Task: estimate the DFT (r2SCAN) result for B47 C1 Mg24 [#155].
Answer: lattice parameter along the a axis 10.61 angstrom and unit-cell edge length c 21.05 angstrom

Q: What does PBEsol+D3(BJ) give for the point defect Sr_{Cs} in As3 Cs1 Mg2 Zn2 [#115] (1 out of 4) (remark: doubtful: it includes the strain energy of another functional's geometry)?
A: The energy of substitution is 0.1 eV.

Task: estimate the DFT (PBEsol) result for Pt substituting for Ni (site 3 of 3) in PdNi5 [P-3m1] (20% Pt).
Answer: lattice parameter along the a axis 2.608 angstrom, unit-cell edge length c 12.39 angstrom, average of the 12 shortest interatomic distances from the doping site 2.667 angstrom and relative change in mean atomic volume 8.205 %

Task: estimate the DFT (LDA) result for the point defect Te_{Zr}^× in Pd1 Te4 Zr1 [#164] (24 atoms per supercell, pure elements as reference) (remark: doubtful: it includes the strain energy of another functional's geometry).
Answer: defect formation energy 3.4 eV

Task: estimate the r²SCAN+D3(BJ) result for F6 K1 Li1 Rh1 (11-20) [#149] (10.5 Å thick film).
Answer: maximum local spin moment 0.627 μ_B

Task: estimate the hybrid DFT (HSE06) result for Cu2 Ga1 Ni3 (100) [#65] (5.5 Å thick film) (remark: doubtful: it includes the strain energy of another functional's geometry).
Answer: surface energy σ 1.8 J/m²

Task: estimate the DFT (LDA) result for In1 Zr2 [#194] (remark: doubtful: it includes the strain energy of another functional's geometry).
Answer: E_form -0.3 eV atom⁻¹

Task: estimate the DFT (PBEsol) result for Cr2 O6 Re1 (100) [#136] (9.0 Å thick film).
Answer: net spin moment 0.6 μ_B/atom

Task: estimate the r²SCAN+rVV10 result for BaFeO6I [P312] (remark: not the ground state).
Answer: maximum local spin moment 4.050 μ_B

Task: estimate the DFT (LDA) result for P1 S4 Sb1 [#20].
Answer: V/N 24 Å³ per atom
As measured, P1 S4 Sb1 (P-1) has a volume of 25.58 Å³/atom (293 K, diffraction).

Q: What does DFT (PBEsol) give for the point defect Pd_{Ag}^× in Ag2 F6 Ga1 Pd1 [#2] (periodic cell with 30 atoms) (remark: doubtful: the average over energy may be far from the value at the Fermi level itself, and can even change the other way)?
A: The density of electronic states g(E) within roughly 0.4 eV on either side of the Fermi level is 0.447 states/eV per atom.

Q: What does r²SCAN+SOC give for the point defect N_{B} in B2 Ir5 Mg2 Ti1 [#127] (1 out of 8) (remark: doubtful: it includes the strain energy of another functional's geometry)?
A: The energy of substitution is 3.8 eV.

Task: estimate the optB88-vdW result for a neutral Ta-on-W antisite in TaWS4 [Pmmn] (24-atom cell, from the pure elements).
Answer: defect formation energy -0.8 eV

Q: What does HISS give for the (100) surface of Sr5CaZn6 [Cmmm] (8.0 Å film)?
A: The calculated E_gap is 0.0 eV.

Task: estimate the DFT (r2SCAN) result for the point defect V_{Ti}^× (6-fold site) in Bi1 C3 Ti4 [#166] (periodic cell with 32 atoms).
Answer: density of electronic states g(E) within roughly 0.4 eV on either side of the Fermi level 0.464 states/eV per atom

Q: What does DFT (PBEsol) give for F4 K2 Pd1 (110) [#12] (15.0 Å thick film)?
A: The surface energy σ is 0.3 J/m².

Q: What does r²SCAN+D3(BJ) give for a sheet of Zr2TaSe5Te [Cm] (2 layers)?
A: The cleavage energy Ecl is 0.4 J/m².

Task: estimate the r²SCAN0 result for C1 Ge5 Si6 [#5].
Answer: calculated max. energy gap near EF 1.433 eV and calculated HOMO-LUMO gap 1.433 eV

Task: estimate the WC result for Hf2 O1 (010) [#58] (8.5 Å thick film).
Answer: WF 4.0 eV

Task: estimate the hybrid DFT (HSE06) result for full-Heusler Ba2AuSb (110) (11.5 Å thick film).
Answer: surface energy σ 0.5 J/m²

Q: What does r²SCAN-L give for the point defect Cu_{i}^× in Hg1 Mg1 Te6 Zn4 [#8] (36 atoms per supercell, pure elements as reference) (remark: doubtful: it includes the strain energy of another functional's geometry)?
A: The defect formation energy is 1.7 eV.

Q: What does DFT (r2SCAN) give for Al5 Cd1 Fe1 [#40]?
A: The average distance d_avg from Cd to the 11 nearest atoms is 2.867 angstrom.

Task: estimate the DFT (LDA) result for Cu1 O3 V1 (010) [#8] (9.4 Å thick film).
Answer: VBM depth below vacuum 5.3 eV

Task: estimate the mBEEF result for B5 N4 P1 [#82] (remark: doubtful: it includes the strain energy of another functional's geometry).
Answer: E_form -0.8 eV atom⁻¹

Q: What does DFT (r2SCAN) give for Co1 Ge2 Hf2 (100) [#127] (9.3 Å thick film)?
A: The ⟨dNN⟩ is 2.509 angstrom, the distance between the top and bottom atomic planes of the slab is 8.638 angstrom and the closest atom–atom distance is 2.332 angstrom.

Task: estimate the TPSS result for the point defect V_{Ti}^× in Al2 Ti1 [#59] (periodic cell with 24 atoms).
Answer: density of electronic states g(E) within roughly 0.4 eV on either side of the Fermi level 0.720 states/eV per atom

Task: estimate the optB88-vdW result for Al1 Ba2 Li1 S4 (001) [#11] (15.6 Å thick film).
Answer: VBM depth below vacuum 4.4 eV

Task: estimate the optB86b-vdW result for the point defect Ni_{i}^× in Ag1 Ni2 Te3 [#164] (periodic cell with 36 atoms).
Answer: density of electronic states g(E) within roughly 0.4 eV on either side of the Fermi level 0.425 states/eV per atom

Task: estimate the vdW-DF3-opt2 result for the (11-20) surface of Y3AuZn2 [P-3m1] (12.5 Å film).
Answer: density of electronic states g(E) within roughly 0.2 eV on either side of the Fermi level 0.892 states/eV per atom

Task: estimate the DFT (LDA) result for a 2D sheet of Co1 I1 Te1 [#59] (1L nanosheet).
Answer: WF 5.2 eV

Task: estimate the DFT (PBEsol) result for Ge1 Rh1 Sc2 Si1 (010) [#12] (8.0 Å thick film).
Answer: density of electronic states g(E) within roughly 0.2 eV on either side of the Fermi level 0.884 states/eV per atom

Task: estimate the HISS result for Ni1 Rh1 Y3 (010) [#11] (3.9 Å thick film).
Answer: calculated E_gap 0.0 eV